First-principles data

[MEAM (force field)] 2H-SiC [P6₃mc], under biaxial strain of +1.6% in the (112̄0) plane: cell volume per atom = 10.6 Å³/atom; vs experiment: unstrained SiC (P63mc): volume = 10.34 Å³/atom (diffraction)
[LDA] HfAu₂Zn [Fm3̄m]: cell volume per atom = 16.5 Å³/atom
[GGA-PBEsol] ZnTe [R3m]: cell volume per atom = 27.9 Å³/atom; vs experiment: ZnTe (F-43m): volume = 28.08 Å³/atom (diffraction)
[GGA-PBE] AlB2-type ScB2 [P6/mmm], at 1.5 GPa: cell volume per atom = 9.9 Å³/atom; vs experiment: ScB2 (P6/mmm) at ambient pressure: volume = 10.08 Å³/atom (diffraction)
[r²SCAN] Li₂O [Fm3̄m], under biaxial strain of +1.2% in the (111) plane: cell volume per atom = 8.1 Å³/atom; vs experiment: unstrained Li2O (Fm-3m): volume = 8.22 Å³/atom (diffraction)
[GGA-PBEsol] YHg₂ [P6/mmm]: cell volume per atom = 23.1 Å³/atom; vs experiment: volume = 23.23 Å³/atom (diffraction)
[PET-OMat-S (machine-learned potential)] Y₂C [R3̄m], ε_[0001] = -3%, uniaxial: cell volume per atom = 22.4 Å³/atom; vs experiment: unstrained Y2C (R-3m): volume = 22.71 Å³/atom (diffraction)
[optB88-vdW] rorisite (CaFCl), under biaxial strain of +3% in the (001) plane: cell volume per atom = 17.5 Å³/atom; vs experiment: unstrained CaFCl (P4/nmm): volume = 17.23 Å³/atom (diffraction)
[GFN1-xTB (tight binding)] ordered In₀.₅Ga₀.₅N [R3m], ε_[0001] = +3%, uniaxial: cell volume per atom = 15.1 Å³/atom
[GGA-PBEsol] rutile RuO₂: cell volume per atom = 10.3 Å³/atom; vs experiment: volume = 10.46 Å³/atom (diffraction)
[PET-OMat-S (machine-learned potential)] ZrW3Al2C2 [P3m1]: cell volume per atom = 14.3 Å³/atom
[PET-MAD-S 1.6 (machine-learned potential)] ordered Sc₀.₅Ga₀.₅N [R3̄m], under biaxial strain of +0.5% in the (0001) plane: cell volume per atom = 10.4 Å³/atom
[GGA-PBEsol] zinc-blende GaSb [F-43m], -1% biaxial strain in the (110) plane: cell volume per atom = 28.1 Å³/atom
[RPBE] TaB [Cmcm]: cell volume per atom = 11.5 Å³/atom; vs experiment: volume = 11.21 Å³/atom (diffraction)
[PET-OMAD-S (machine-learned potential)] Lu₂VPO₈ [I4̄m2]: cell volume per atom = 12.2 Å³/atom
[GGA-PBE] HfZr3N4 [I4/mmm]: cell volume per atom = 12.0 Å³/atom
[r²SCAN] WTiC₂ [Pmm2]: cell volume per atom = 10.6 Å³/atom
[GGA-PBE] K₃AgBr₄ [Pm3̄m]: cell volume per atom = 33.9 Å³/atom
[GGA-PBEsol] GaBPSb [P3m1], ε_[0001] = -1.5%, uniaxial: cell volume per atom = 18.7 Å³/atom
[SevenNet-l3i5+D3(BJ) (machine-learned potential)] zinc-blende BP: cell volume per atom = 11.4 Å³/atom; vs experiment: volume = 11.68 Å³/atom (diffraction)
[GGA-PBEsol] MgO [Fm3̄m], at a pressure of 3 GPa: cell volume per atom = 9.2 Å³/atom; vs experiment: MgO (Fm-3m) at ambient pressure: volume = 9.35 Å³/atom (300 K, diffraction)
[MACE-MPA-0 (machine-learned potential)] TaC [P-62m]: cell volume per atom = 12.2 Å³/atom; vs experiment: TaC (Fm-3m): volume = 11.04 Å³/atom (diffraction)
[GFN1-xTB (tight binding)] cubic BAs, at a pressure of 12 GPa: cell volume per atom = 12.2 Å³/atom; vs experiment: BAs (F-43m) at ambient pressure: volume = 13.63 Å³/atom (diffraction)
[GGA-PBEsol] L12 TiPd3 [Pm-3m]: cell volume per atom = 14.5 Å³/atom; vs experiment: volume = 13.94 Å³/atom (diffraction)
[GGA-PBE] Mo₂SiP [P6̄m2]: cell volume per atom = 14.7 Å³/atom
[PET-MAD-S 1.6 (machine-learned potential)] TiMo2 [I4/mmm]: cell volume per atom = 16.0 Å³/atom
[GGA-PBEsol] omega-Ti, at a pressure of 12 GPa: cell volume per atom = 15.1 Å³/atom; vs experiment: Ti (P63/mmc) at ambient pressure: volume = 17.66 Å³/atom (diffraction)
[GGA-PBE] beta-LiAl [Fd-3m], -1% biaxial strain in the (001) plane: cell volume per atom = 16.0 Å³/atom
[PET-OMat-S (machine-learned potential)] AlWC2 [P-6m2]: cell volume per atom = 11.7 Å³/atom
[GGA-PBE] D022 TaAl3 [I4/mmm]: cell volume per atom = 15.9 Å³/atom; vs experiment: volume = 15.75 Å³/atom (293 K, diffraction)
[PET-OMat-S+D3(BJ) (machine-learned potential)] marcasite-type RuAs₂ [Pnnm], at a pressure of 6 GPa: cell volume per atom = 16.1 Å³/atom; vs experiment: RuAs2 (Pnnm) at ambient pressure: volume = 16.61 Å³/atom (diffraction)
[r²SCAN] ordered AlP₀.₅As₀.₅ [P3m1]: cell volume per atom = 21.7 Å³/atom